{"compound": "InGa₆As₇", "space_group": "R3m", "system": "+0.8% biaxial strain parallel to (112̄0)", "method": "PET-MAD-S 1.6+D3(BJ) (machine-learned potential)", "mean atomic volume [Å3/atom]": 23.5}
{"compound": "SiGe", "space_group": "Imm2", "method": "GFN1-xTB (tight binding)", "mean atomic volume [Å3/atom]": 23.1}
{"compound": "CdSc₂S₄", "space_group": "Ama2", "method": "MACE-MPA-0 (machine-learned potential)", "mean atomic volume [Å3/atom]": 23.0}
{"compound": "thorium diarsenide", "space_group": "P4/nmm", "method": "r2SCAN meta-GGA", "mean atomic volume [Å3/atom]": 24.2, "lab value": "volume 23.86 Å³/atom (diffraction)"}
{"compound": "ordered HgS₀.₅Se₀.₅", "space_group": "Pmc2₁", "method": "DFT (PBEsol)", "mean atomic volume [Å3/atom]": 27.2}
{"compound": "GST124", "space_group": "I4̄m2", "system": "under 1 GPa pressure", "method": "r2SCAN meta-GGA", "mean atomic volume [Å3/atom]": 31.1}
{"compound": "MgCd₂Te₃", "space_group": "P3m1", "method": "DFT (PBEsol)", "mean atomic volume [Å3/atom]": 34.0}
{"compound": "SbFeO2F2", "space_group": "C2/c", "method": "PET-OMat-S (machine-learned potential)", "mean atomic volume [Å3/atom]": 13.9, "lab value": "volume 13.15 Å³/atom (293 K, diffraction)"}